First-principles data

| crystal | symmetry | system | theory | remark | result | observed |
|---|---|---|---|---|---|---|
| orthorhombic GeSi$_2$O$_6$ | C222, no. 21 | biaxially strained by +2.4% in the (100) plane | MACE-MPA-0 (machine-learned potential) | - | E$_{strain}$ 9.366 meV per atom; mean in-plane stress σ$_∥$ (positive = tensile) 4.168 GPa | - |
| cubic ZnO | Fm$\bar{3}$m, no. 225 | in the NiO lattice | optB88-vdW | - | Poisson's ratio (Hill) 0.351; aggregate compressional wave velocity V$_P$ 7.421 km s⁻¹; aggregate shear-wave velocity V$_S$ 3.553 km s⁻¹; elastic Debye temperature θ$_D$ 572.0 K | unstrained ZnO (P63mc): longitudinal speed of sound 5.96 km/s (Voigt-Reuss-Hill average of measured elastic constants); unstrained ZnO (hexagonal, P63mc): Poisson's ratio 0.358 (polycrystal, 293 K); unstrained ZnO (wurtzite, P63mc): transverse speed of sound 2.833 km/s (single crystal, 293 K, Hill average from single-crystal constants, ultrasonic pulse), Debye temperature 400 K (300 K) |
| Sr2ZrNbO6 | P4/mmm | - | PBE | - | mean atomic volume 14.0 Å³/atom | - |
| trigonal Ta$_2$Ge | P$\bar{3}$m1, no. 164 | - | PBEsol | - | D$_{calc}$ 13.54 g/cm³; ⟨d$_{NN}$⟩ 2.635 angstrom; lattice parameter a 3.284 angstrom; unit-cell parameter c 5.704 angstrom; mean bond length between the Ge site and its 6 nearest neighbours 2.635 angstrom | - |
| trigonal InAl$_2$N$_3$ | P3m1, no. 156 | biaxially strained by -1.5% in the (0001) plane | PBE0@PBE | - | calculated minimum vertical band gap 2.905 eV | - |
| monoclinic HgMnSSe | Cm, no. 8 | - | PBEsol | - | formation enthalpy -0.26 eV per atom | - |
| monoclinic ordered Hf$_{0.5}$Ti$_{0.5}$VO$_4$ | P2, no. 3 | biaxially strained by -1.6% in the (001) plane | PBE | - | DOS within ~0.4 eV of E$_F$ 0.393 states/eV per atom; spin polarisation in the vicinity of the Fermi level 96.69 %; maximum site-projected spin moment 1.076 μ_B; mean in-plane stress σ$_∥$ (positive = tensile) -4.537 GPa | - |
| monoclinic ordered Sc$_{0.25}$In$_{0.5}$Al$_{0.25}$N | Cm, no. 8 | - | SevenNet-l3i5 (machine-learned potential) | without LO-TO splitting | highest optical phonon frequency at Γ 624 cm-1 | - |